Simulation summary

Formula & Space group & System & Theory & Average volume per atom [Å³ per atom] & experiment \\
\hline
rhombohedral Br$_{2}$CY$_{2}$ & No. 166 & - & r²SCAN+rVV10 & 23.6 & - \\
monoclinic ordered Ga$_{0.5}$Al$_{0.5}$ & No. 12 & - & DFT (r2SCAN) & 19.6 & - \\
cubic BePdSi & No. 216 & - & DFT (PBEsol) & 14.0 & - \\
orthorhombic BrFHg & No. 59 & - & r²SCAN+D4 & 23.9 & - \\
BaGeSiH & P4/nmm & - & DFT (r2SCAN) & 21.5 & - \\
trigonal In$_{2}$Sb & No. 164 & - & DFT (PBEsol) & 28.1 & - \\
orthorhombic B$_{3}$LaO$_{6}$ & No. 29 & - & hybrid DFT (HSE06) & 8.9 & B3LaO6 (C2/c): volume 10.53 Å³/atom (diffraction) \\
rhombohedral C$_{6}$MoNb$_{6}$ & No. 148 & - & DFT (r2SCAN) & 11.9 & - \\
NbP4 & C2/c & - & DFT (r2SCAN) & 17.4 & - \\
CaIrH3 & Pm-3m & - & DFT (r2SCAN) & 9.8 & - \\
berlinite (AlO$_{4}$P) & No. 152 & - & DFT (r2SCAN) & 12.9 & volume 12.86 Å³/atom (diffraction) \\
monoclinic NaTl$_{4}$ & No. 12 & - & DFT (r2SCAN) & 29.2 & - \\
triclinic Mg$_{2}$O$_{6}$TeZn & No. 1 & - & PBE0 & 11.1 & - \\
hexagonal AgPt$_{2}$S$_{3}$ & No. 186 & - & r²SCAN+rVV10 & 18.5 & - \\
orthorhombic Rh$_{2}$YZn$_{3}$ & No. 74 & non-spin-polarized & DFT (r2SCAN) & 16.3 & - \\
NaAuTe & P21/m & - & r²SCAN+rVV10 & 28.4 & NaAuTe (P63/mmc): volume 25.54 Å³/atom (diffraction) \\